DFT results

At the HSE level, O9Pb3Ti2Zr [Pmm2, orthorhombic] (biaxially strained by +3% in the (010) plane) shows a calculated band gap of 3.49 eV. Experiment gives ZrSe2 (P-3m1) a band gap of 1.2 eV. According to HSE06@PBE, zirconium diselenide (ZrSe2) [Pbcn, orthorhombic] has a calculated band gap of 0.91 eV. Experiment gives NiSi (Pnma) a band gap of 0 eV (a metal, no gap). At the revTPSS level, MnP-type nickel monosilicide shows a calculated band gap of 0.00 eV. According to HSE06@PBE, Ba3MgP2O [P4/mmm] has a calculated band gap of 1.14 eV. At the PBE0@PBE level, BaHf2O6Pb [Pmm2, orthorhombic] shows a calculated band gap of 5.56 eV. At the GGA-PBEsol level, RuSe3Sr [Imma, orthorhombic] shows a calculated band gap of 0.00 eV. At the GGA-PBE level, TiHf2NbSi4 [Pmmm] (+2.4% shear strain between [010] and [001]) shows a calculated band gap of 0.00 eV. When WSe2 (P63/mmc) is measured, the band gap is 1.2 eV (indirect). At the LDA level, 2H-tungsten diselenide shows a calculated band gap of 0.83 eV. According to rVV10, GeO4Sn [P-3m1, trigonal] (biaxially strained by +2% in the (0001) plane) (remark: doubtful) has a calculated band gap of 0.83 eV. At the PBE0 level, AlGaO6Sc2 [R3, rhombohedral] shows a calculated band gap of 7.34 eV. At the PBE0 level, ScIn3O6 [R3] shows a calculated band gap of 4.23 eV. At the PBE0@PBE level, InGa2AlO6 [R3] shows a calculated band gap of 5.03 eV.